{"compound": "intermetallic Au2PtIn", "space_group": "I4/mmm, No. 139", "method": "DFT-LDA", "volume [Å³ per atom]": 17}
{"compound": "cadmium zinc telluride Cd3ZnTe4", "space_group": "P3m1, No. 156", "method": "Stillinger-Weber (force field)", "volume [Å³ per atom]": 32}
{"compound": "wolframite-type scandium tantalate", "space_group": "P2/c, No. 13", "system": "under uniaxial strain of -3% in the [010] direction", "method": "r2SCAN meta-GGA", "volume [Å³ per atom]": 11}
{"compound": "Mg1 Se3 Si1", "space_group": "R-3, No. 148", "method": "DFT (PBEsol)", "volume [Å³ per atom]": 21}
{"compound": "scandium platinum arsenide ScPtAs", "space_group": "F-43m, No. 216", "method": "r2SCAN meta-GGA", "volume [Å³ per atom]": 19}
{"compound": "Mg3W2N6", "space_group": "I4/mmm", "method": "HSE06 hybrid DFT", "volume [Å³ per atom]": 12}
{"compound": "As1 Bi1 Mg2 Rb2", "space_group": "P4mm, No. 99", "method": "MN15", "volume [Å³ per atom]": 32}
{"compound": "lanthanum magnesium zinc nitride La2MgZnN", "space_group": "P4/mmm, No. 123", "system": "at 3 gigapascals", "method": "HSE06 hybrid DFT", "volume [Å³ per atom]": 22}
{"compound": "cesium thallium bromide Cs4TlBr5", "space_group": "I4, No. 79", "system": "(001) biaxial strain, ε = +1%", "method": "DFT (PBEsol)", "volume [Å³ per atom]": 45}
{"compound": "MgRh2In", "space_group": "R-3m", "method": "DFT (PBEsol)", "volume [Å³ per atom]": 15}
{"compound": "Cd1 S1 Se1 Zn1", "space_group": "P-4m2, No. 115", "method": "PET-OMat-S (machine-learned potential)", "volume [Å³ per atom]": 25}
{"compound": "BaSrZnSeO6", "space_group": "F-43m", "method": "DFT (PBEsol)", "volume [Å³ per atom]": 12}
{"compound": "intermetallic Nb5Sn", "space_group": "Cmmm, No. 65", "method": "DFT (PBEsol)", "volume [Å³ per atom]": 18}
{"compound": "KVCl6", "space_group": "R-3", "method": "PET-OMAD-S (machine-learned potential)", "volume [Å³ per atom]": 24}
{"compound": "iron gold fluoride FeAuF6", "space_group": "R-3, No. 148", "system": "(10-10) biaxial strain, ε = +0.8%", "method": "MACE-MPA-0 (machine-learned potential)", "volume [Å³ per atom]": 15}
{"compound": "SrN (strontium mononitride)", "space_group": "C2/m, No. 12", "method": "r2SCAN+SOC", "volume [Å³ per atom]": 21}
{"compound": "Cd1 Mg1 S1 Se1", "space_group": "P3m1, No. 156", "system": "at 2 gigapascals", "method": "DFT-LDA", "volume [Å³ per atom]": 24}
{"compound": "cadmium zinc sulfide Cd2ZnS3", "space_group": "P3m1, No. 156", "method": "r2SCAN+SOC", "volume [Å³ per atom]": 23}
{"compound": "BaNi3", "space_group": "R-3m", "method": "OFR2", "volume [Å³ per atom]": 19}
{"compound": "Cl2 I4 Rb2 Sn1", "space_group": "C2/m, No. 12", "method": "HSE06 hybrid DFT", "volume [Å³ per atom]": 41}
{"compound": "SrCO3", "space_group": "C2/m", "measured": "SrCO3 (Pnma): volume = 12.76 Å³/atom (diffraction)", "method": "SevenNet-0 (machine-learned potential)", "volume [Å³ per atom]": 14}
{"compound": "intermetallic Nb2Au", "space_group": "P4/nmm, No. 129", "method": "r2SCAN meta-GGA", "volume [Å³ per atom]": 18}
{"compound": "TaN (tantalum nitride)", "space_group": "P63/mmc, No. 194", "measured": "volume = 9.89 Å³/atom (diffraction)", "method": "HSE06 hybrid DFT", "volume [Å³ per atom]": 11}
{"compound": "intermetallic Mg2Sr", "space_group": "I41/amd, No. 141", "measured": "Mg2Sr (P63/mmc): volume = 31.40 Å³/atom (diffraction)", "method": "MS-PBEl", "volume [Å³ per atom]": 32}
{"compound": "WO3 (tungsten(VI) oxide)", "space_group": "Pbcm, No. 57", "measured": "WO3 (P21/c): volume = 13.22 Å³/atom (diffraction)", "method": "HSE06 hybrid DFT", "volume [Å³ per atom]": 14}
{"compound": "CdI2-type silicon disulfide", "measured": "SiS2 (I-42d): volume = 21.34 Å³/atom (diffraction)", "method": "rev-vdW-DF2", "volume [Å³ per atom]": 18}
{"compound": "Nb4Rh4SbAs3", "space_group": "P-43m", "method": "DFT (PBEsol)", "volume [Å³ per atom]": 18}
{"compound": "Br1 Cs1 F1", "space_group": "I4/mmm, No. 139", "method": "DFT (PBEsol)", "volume [Å³ per atom]": 30}
{"compound": "Cd1 Se3 Te1 Zn3", "space_group": "Pmm2, No. 25", "system": "under uniaxial strain of +2.4% in the [010] direction", "method": "PET-OMat-S (machine-learned potential)", "volume [Å³ per atom]": 27}
{"compound": "intermetallic Nb3Bi", "space_group": "Pm-3n, No. 223", "method": "r2SCAN meta-GGA", "volume [Å³ per atom]": 19}
{"compound": "Pd4AuSn", "space_group": "C2/m", "system": "+0.75% uniaxial strain along [001]", "method": "SevenNet-0 (machine-learned potential)", "volume [Å³ per atom]": 17}
{"compound": "S2 Se1 Sn3", "space_group": "Cmcm, No. 63", "method": "r2SCAN+rVV10", "volume [Å³ per atom]": 25}